Simulation summary

Ga2Al10C3 [C2, monoclinic] by DFT-PBE → density 2.515 g/cm³, mean distance to the nearest neighbour 2.086 Å, lattice constant a 12.55 Å, lattice constant b 7.571 Å, lattice constant c 7.397 Å, β of the conventional cell 123.2 °
Ga2Al2Eu [I4/mmm, tetragonal] by DFT-PBE → density 5.652 g/cm³, mean distance to the nearest neighbour 2.707 Å, lattice constant a 4.287 Å, lattice constant c 11.05 Å, mean distance from Ga to its 4 nearest neighbours 2.592 Å, mean distance from Al to its 4 nearest neighbours 2.621 Å [experiment: a = 4.339, c = 10.967 Å (single crystal, 298 K, synchrotron single-crystal X-ray diffraction)]
ordered InSe0.25S0.75 [Pm-3m, cubic] by DFT-r2SCAN → density 5.684 g/cm³, mean distance to the nearest neighbour 2.851 Å, lattice constant a 5.701 Å, mean distance from Se to its 6 nearest neighbours 2.851 Å, mean distance from S to its 6 nearest neighbours 2.851 Å
Ni2CuO4 [Fd-3m, cubic] by DFT-PBE → density 5.888 g/cm³, mean distance to the nearest neighbour 1.951 Å, lattice constant a 8.206 Å, mean distance from Ni to its 4 nearest neighbours 1.948 Å, mean distance from Cu to its 4 nearest neighbours 1.967 Å
Hf2MgSrO6 [I-42m, tetragonal] by DFT-PBEsol → density 7.498 g/cm³, mean distance to the nearest neighbour 2.131 Å, lattice constant a 5.548 Å, lattice constant c 8.128 Å, mean distance from Sr to its 8 nearest neighbours 2.723 Å, mean distance from Mg to its 8 nearest neighbours 2.498 Å
Rb2TeBr6 [Fm-3m] by DFT (LDA) → density 4.563 g/cm³, mean distance to the nearest neighbour 2.903 Å, lattice constant a 10.42 Å, mean distance from Br to its nearest neighbour 2.680 Å [experiment: a = 10.713 Å (X-ray diffraction)]
Cu4W3Ti [I4mm, tetragonal] by DFT-PBE → density 12.33 g/cm³, mean distance to the nearest neighbour 2.604 Å, lattice constant a 4.543 Å, lattice constant c 11.14 Å, mean distance from Ti to its 14 nearest neighbours 2.855 Å, mean distance from W to its 14 nearest neighbours 2.852 Å
MoRuSi2 [Pmm2] by DFT-PBEsol → density 7.648 g/cm³, mean distance to the nearest neighbour 2.459 Å, mean distance from Ru to its 6 nearest neighbours 2.448 Å, mean distance from Mo to its 6 nearest neighbours 2.504 Å
NaYSeS [Cm] by DFT-r2SCAN → density 3.836 g/cm³, mean distance to the nearest neighbour 2.818 Å, lattice constant a 7.021 Å, lattice constant b 12.16 Å, lattice constant c 7.169 Å, β of the conventional cell 108.9 °
ordered Si0.75Ge0.25C [P-43m, cubic] by DFT-PBE → density 3.902 g/cm³, mean distance to the nearest neighbour 1.912 Å, lattice constant a 4.435 Å, mean distance from Si to its 4 nearest neighbours 1.903 Å, mean distance from Ge to its 4 nearest neighbours 1.975 Å
CSi5 [C2/m, monoclinic] by DFT-PBE → density 2.557 g/cm³, mean distance to the nearest neighbour 2.031 Å, lattice constant a 6.204 Å, lattice constant b 10.93 Å, lattice constant c 6.149 Å, β of the conventional cell 108.3 °
ordered Sr0.5Ca2.5Sn0.5Ge0.5O [Amm2, orthorhombic] by DFT-PBEsol → density 3.887 g/cm³, mean distance to the nearest neighbour 2.564 Å, lattice constant a 4.745 Å, lattice constant b 9.700 Å, lattice constant c 9.493 Å, mean distance from Sr to its 2 nearest neighbours 2.506 Å
Nb6Si2CN3 [Amm2, orthorhombic] by DFT-r2SCAN → density 7.061 g/cm³, mean distance to the nearest neighbour 2.273 Å, lattice constant a 6.380 Å, lattice constant b 2.960 Å, lattice constant c 16.63 Å, mean distance from C to its 6 nearest neighbours 2.334 Å
YTaBr5Cl3 [P1] by PBE+D3(BJ) → density 4.129 g/cm³, mean distance to the nearest neighbour 2.485 Å, lattice constant a 6.467 Å, lattice constant b 6.489 Å, lattice constant c 7.670 Å, mean distance from Cl to its nearest neighbour 2.345 Å
ZnMg4CdO6 [P1, triclinic] by DFT-PBEsol → density 4.104 g/cm³, mean distance to the nearest neighbour 1.986 Å, lattice constant a 5.757 Å, lattice constant b 5.759 Å, lattice constant c 6.183 Å, mean distance from Zn to its 4 nearest neighbours 2.003 Å
Al2BiTiO6 [R3, rhombohedral] by DFT-PBE → density 6.368 g/cm³, mean distance to the nearest neighbour 1.960 Å, lattice constant a 5.227 Å, lattice constant c 13.45 Å, mean distance from Al to its 6 nearest neighbours 1.950 Å